Sc4C3 (I-43d): theory against experiment

Bulk modulus. In the lab it is 157 GPa. Calculations give 123.8 GPa with PBEsol, 121.3 GPa with HSE06, 118 GPa with r²SCAN, 110.2 GPa with PET-OMat-S (machine-learned potential), 121.7 GPa with AFQMC on the volume (with the RPA's size correction) and 122 GPa with r2SCAN+rVV10.

Lattice constant a. Measurements give 7.207 Å (anti-Th3P4 type) and 7.208 Å (cubic, anti-Th3P4 type, metal-rich side, in equilibrium with Sc2C, diffraction). Calculations give 7.203 Å with r²SCAN and 7.205 Å with HSE06.